Calculated properties

Compound, Symmetry, Case, experimental value, Theory, Result
α-sodium iridate, -, -, "ordered moment 0.22 μB (for Ir, at a low temperature, by neutron diffraction, on a single crystal)", MS2, density of states within about 0.4 eV of the Fermi level 0.367 states/eV per atom; spin polarisation near the Fermi level -56.99 %; largest spin moment on one atom 0.624 μB
Hf4S2Se3Te3, P3m1, -, -, optB88-vdW, density of states within about 0.4 eV of the Fermi level 0.196 states/eV per atom
ordered Zr₀.₅Ti₀.₅C, "R3̄m, no. 166", "P_C defect, doped with 12.5% phosphorus", -, PBE, density of states within about 0.4 eV of the Fermi level 0.217 states/eV per atom
ordered AgCuZn₀.₅Cd₀.₅, "Imm2, no. 44", -, -, PBE, density of states within about 0.4 eV of the Fermi level 0.334 states/eV per atom